Compound, Space group, Case, Functional, Remark, Result, experimental value
Pb₂TiSnO₆, "I4mm, tetragonal", under 1.5 GPa pressure, GGA-PBE, -, lattice constant a 5.490 Å; lattice constant c 9.598 Å; density 7.772 g/cm³; mean distance to the nearest neighbour 2.037 Å; shortest distance from O to its first shell of neighbours 1.743 Å; longest distance from O to its first shell of neighbours 2.063 Å, -
Ta₂NbC₃, "C2/m, monoclinic", Immm ordering, r2SCAN+rVV10, -, density of states within about 0.4 eV of the Fermi level 0.316 states/eV per atom, -
HfSnNO, R3m, -, GGA-PBEsol, -, density of states within about 0.2 eV of the Fermi level 0.123 states/eV per atom, -
MoS₂, -, "sheet, biaxial strain ε∥ = +1.6%", GGA-PBE, -, lowest optical phonon at the zone centre (negative if imaginary) 272.4 cm⁻¹, -
NaMg14Nb, P-6m2, +3% biaxial strain in the (11-20) plane, PET-OMAD-S (machine-learned potential), -, "energy relative to the unstrained cell 8.888 meV/atom; mean in-plane stress, positive in tension 2.082 GPa", -
TaWVP₃, "Cm, monoclinic", -, vdW-DF-cx, -, computed band gap 0.00 eV, -
Ti₂IrPtSi₄, "Pm, monoclinic", "[010], [100] shear strain component = +1.5%", GGA-PBEsol, -, mean distance to the nearest neighbour 2.393 Å; shortest distance from Ir to its first shell of neighbours 2.397 Å; longest distance from Ir to its first shell of neighbours 2.594 Å, -
1T-SnSe₂, -, -, PBE+D3(BJ), -, volume 25.6 Å³/atom, volume = 25.64 Å³/atom (diffraction)
WTiO4, Cmmm, "+3% biaxial strain in the (010) plane, other dimensions held", GGA-PBEsol, -, mean distance to the nearest neighbour 2.015 Å; shortest distance from O to its first shell of neighbours 2.010 Å; longest distance from O to its first shell of neighbours 2.031 Å, -
Bi, C2/m, -, PET-OMAD-S (machine-learned potential), doubtful: it relaxed to a cell whose proportions differ from the given one's by over 8%, volume 32.0 Å³/atom, "Bi (R-3m): volume = 35.07 Å³/atom (78 K, diffraction)"
Ba₃HfZr₂O₉, "Cmmm, orthorhombic", "under biaxial strain of +1% in the (001) plane, other dimensions fixed", GGA-PBE, -, mean distance to the nearest neighbour 2.295 Å; shortest distance from O to its first shell of neighbours 2.112 Å; longest distance from O to its first shell of neighbours 2.144 Å, -
L10 TiAl, -, under 6 GPa pressure, GGA-PBE, without LO-TO splitting, highest zone-center phonon 331 cm-1, -